Calculated properties

Ge1 La4 Te3 (I4/mmm) by r²SCAN → calculated band-gap energy 0.00 eV
Mg3NiO4 (Pm-3m) by r²SCAN → calculated band-gap energy 2.82 eV
Gd1 K1 Na1 Nb1 O5 (P4/nmm) by HSE06 → calculated band-gap energy 4.73 eV
Sc3BO6 (Pnma) by HSE06 → calculated band-gap energy 6.11 eV
Ca5 O6 Zn1 (C2/m) by DD-r²SCANH with spin-orbit coupling → calculated band-gap energy 6.45 eV
Ba4 Hf3 O10 (I4/mmm) by HSE06 → calculated band-gap energy 5.19 eV
RbLa2CuS4 (Cmcm) by an optimally tuned hybrid with spin-orbit coupling → calculated band-gap energy 2.69 eV
Be2 N3 P1 (Cmc21) by HSE06 → calculated band-gap energy 6.32 eV
Pb9TiO11 (P4) by HSE06 → calculated band-gap energy 2.41 eV
Cl6 Cs1 Nb1 (C2/c) by HSE06 → calculated band-gap energy 3.40 eV
Bi1 Ir1 S1 (P213) by HSE06 → calculated band-gap energy 1.41 eV
scheelite ZrGeO4 by G0W0 with spin-orbit coupling → calculated band-gap energy 6.32 eV
hexagonal WSi2 (P6222) by evGW0 → calculated band-gap energy 0.21 eV [experiment: WSi2 (hexagonal, P6222): band gap 0.4 eV (film, resistivity vs temperature)]
sulvanite-type Cu3NbS4 (P-43m) by HSE06 → calculated band-gap energy 2.68 eV
Cu2 Mg1 S3 Se1 Si1 (Pmn21) by HSE06 → calculated band-gap energy 2.77 eV
HgAu2SiSe3S (Cm) by HSE06 → calculated band-gap energy 1.20 eV
Ce1 Cs1 Cu1 S3 (Cmcm) by HSE06 → calculated band-gap energy 1.81 eV
Be1 P2 Sn1 (I-42d) by DD-RSH-CAM with spin-orbit coupling → calculated band-gap energy 1.66 eV
Au1 Hf1 Rh2 (P4/mmm) by r²SCAN → calculated band-gap energy 0.00 eV
W2OsB2 (Pnnm) by r²SCAN → calculated band-gap energy 0.00 eV
ZrMo2O8 (Pmn21) by r²SCAN+rVV10 → calculated band-gap energy 3.59 eV
Al1 Ca2 Cr1 O5 (Ima2) by r²SCAN → calculated band-gap energy 2.17 eV
MnTi2S6 (C2/m) by HSE06 → calculated band-gap energy 0.69 eV
Cu1 Np1 Te2 (P21/c) by r²SCAN → calculated band-gap energy 0.64 eV
O6 Pb1 Ti2 (C2/m) by HSE06 → calculated band-gap energy 2.37 eV
InSbO4 (P21/c) by DD-r²SCANH with spin-orbit coupling → calculated band-gap energy 3.82 eV
In2 S1 Te2 (Cc) by HSE06 → calculated band-gap energy 1.97 eV
Ca1 Dy4 O8 Ra1 (Pmc21) by DD-r²SCANH (remark: 4f levels left out) → calculated band-gap energy 6.15 eV
Be1 Te4 Zn3 (I-42m) by G0W0 with spin-orbit coupling → calculated band-gap energy 2.82 eV
Ag1 Al5 Te8 (P-42m) by HSE06 → calculated band-gap energy 1.65 eV
ordered Mg0.5Zn0.5O (Pmc21) by DD-r²SCANH with spin-orbit coupling → calculated band-gap energy 5.33 eV [experiment: Mg0.5Zn0.5O (alloy, P63mc): band gap 4.5 eV (film)]
Ba2 La1 Nb1 O6 (C2/m) by HSE06 → calculated band-gap energy 4.58 eV